Computed values

PET-OMAD-S (machine-learned potential) predicts that InGaAlP3 (P3m1) (+0.5% biaxial strain in the (0001) plane) has a strain energy E_s of 0.507 meV/atom and an average in-plane stress (tensile positive) of 0.750 GPa. HSE predicts that BaPt₂As (I-42d, tetragonal) has an E_form of -0.95 eV/atom. Measurements on unstrained YN (Fm-3m) find a volume of 14.65 Å³/atom (diffraction). PET-OMAD-S (machine-learned potential) predicts that rock-salt YN (Fm-3m) (-1.5% uniaxial strain along [001]) has a cell volume per atom of 14.2 Å3/atom. r2SCAN+D3(BJ)-ATM+SOC gives AcRhH₆ (R-3m, rhombohedral) ((0001) plane strained biaxially by -2%) a strain energy E_s of 3.816 meV/atom and an average in-plane stress (tensile positive) of -3.129 GPa. PBEsol+D3(BJ) gives 2H-carborundum (P6₃mc, hexagonal) (shear strain of +2.25% between the [11-20] and [1-100] directions) a strain energy E_s of 3.227 meV/atom and a shearing stress of 4.470 GPa. HSE predicts that SrCuH₄ (I4/mcm, tetragonal) has a DOS near E_F (about ±0.4 eV) of 0.294 states/eV per atom. LAK gives InGaN2 (R-3m) (-0.8% biaxial strain in the (10-10) plane) a cell volume per atom of 11.2 Å3/atom. PET-OMat-S (machine-learned potential) gives HfGe₄SiN₈ (R3m, rhombohedral) a wavenumber of the lowest-lying optical phonon at the Brillouin zone centre (negative if imaginary) of 88.09 cm-1, a Tr(κ_L)/3 at 300 K of 5.424 W/m-K, a phonon thermal conductivity perpendicular to the c-axis at 300 K of 4.292 W/m-K, a c-axis lattice thermal conductivity at 300 K of 7.688 W/m-K and an isotopically pure lattice thermal conductivity κ_pure at 300 K, averaged over x, y and z of 5.519 W/m-K. SevenNet-l3i5 (machine-learned potential) predicts that SnTaNbO₆ (Cm, monoclinic) ((001) plane strained biaxially by -0.5%) (remark: without LO-TO splitting) has a highest-frequency Γ mode without LO–TO splitting of 798 cm-1. GGA-PBEsol predicts that BaPdAgIn (R3m, rhombohedral) has an elastic stiffness constant C13 of 22.90 GPa, an elastic stiffness constant C33 of 60.20 GPa, an elastic stiffness constant C44 of 13.57 GPa, an orientationally averaged unscreened plasma frequency of 4.884 eV, a ħω_p,ab of 5.685 eV and a Drude plasma energy ħω_p along the c axis of 2.630 eV. LDA predicts that Ti4CN2O (P2/m) has a DOS near E_F (about ±0.2 eV) of 0.360 states/eV per atom. GGA-PBEsol predicts that Cs₅F₄Br (C2/m, monoclinic) has a θ_D from the mean sound velocity of 134.5 K. r²SCAN gives ordered Sn₀.₂₅Si₀.₆₂₅Ge₀.₁₂₅ (Pm, monoclinic) (remark: doubtful: the gap is so narrow that the bands may be inverted) an average electron effective mass of 0.24 m_e. BEEF-vdW predicts that Mo₂IrSi₃ (P4/mmm, tetragonal) ((110) plane strained biaxially by +3%) has a wavenumber of the lowest-lying optical phonon at the Brillouin zone centre (negative if imaginary) of 32.03 cm-1. MACE-MPA-0 (machine-learned potential) gives Co₃Al (Fm-3m, cubic) (remark: without LO-TO splitting) a highest-frequency Γ mode without LO–TO splitting of 313 cm-1. RPA@r2SCAN gives BaCuSn (P-6m2, hexagonal) (remark: doubtful: it includes the strain energy of another functional's geometry) an E_form of -0.44 eV/atom.